Al2 As5 B2 In1 (space group Cm) by BEEF-vdW (remark: doubtful: it includes the strain energy of another functional's geometry) -> formation energy per atom 0.0 eV atom⁻¹
Si4 Y3 (space group Cmcm) by PET-MAD-S 1.6 (machine-learned potential) -> formation energy per atom -0.8 eV atom⁻¹
Ga1 Ge2 Mg1 Sr1 (space group I-4m2) by rev-vdW-DF2 (remark: doubtful: it includes the strain energy of another functional's geometry) -> formation energy per atom -0.4 eV atom⁻¹
As4 Cu1 Pd1 Sr2 (space group Amm2) by DFT-PBEsol -> formation energy per atom -0.7 eV atom⁻¹
Ga7 Te10 (space group R32) by r²SCAN+D3(BJ) -> formation energy per atom -0.4 eV atom⁻¹ [experiment: formation enthalpy = -958 kJ/mol (relying on a tabulated enthalpy of Ga₂Te₃, at 298 K, by the electromotive force method)]
Cd3 Pd6 Pt2 Zn1 (space group I4mm) by r²SCAN+SOC -> formation energy per atom -0.3 eV atom⁻¹
K2 Pd1 S2 (space group Cmc2_1) by DFT (r2SCAN) -> formation energy per atom -1.1 eV atom⁻¹
Ir1 Pd1 Ta10 (space group P-1) by SevenNet-0 (machine-learned potential) -> formation energy per atom -0.2 eV atom⁻¹
Ge1 O8 Sr6 (space group Fm-3m) by hybrid DFT (HSE06) -> formation energy per atom -2.5 eV atom⁻¹
Ca1 Ge4 In2 Ir4 (space group I-42m) by r²SCAN+D3(BJ) -> formation energy per atom -0.5 eV atom⁻¹
Pb2CdTe3 (space group Immm) by PET-OMat-S (machine-learned potential) -> formation energy per atom -0.4 eV atom⁻¹
Cu1 O8 Pd4 (space group R3m) by WC (remark: doubtful: it includes the strain energy of another functional's geometry) -> formation energy per atom -0.3 eV atom⁻¹
Ni3 Pd1 Sc4 (space group R-3m) by PET-OMat-S (machine-learned potential) -> formation energy per atom -0.6 eV atom⁻¹
Al1 Ga1 In2 S3 Se1, 2D sheet by PBEsol+D3 (remark: doubtful: it includes the strain energy of another functional's geometry) -> formation energy per atom -0.6 eV atom⁻¹
As1 C2 Hf4 S1 (space group P-6m2) by r²SCAN+SOC (remark: doubtful: it includes the strain energy of another functional's geometry) -> formation energy per atom -1.3 eV atom⁻¹
Bi1 Ir1 Th1 (space group F-43m) by PET-MAD-S 1.6+D3(BJ) (machine-learned potential) -> formation energy per atom -0.8 eV atom⁻¹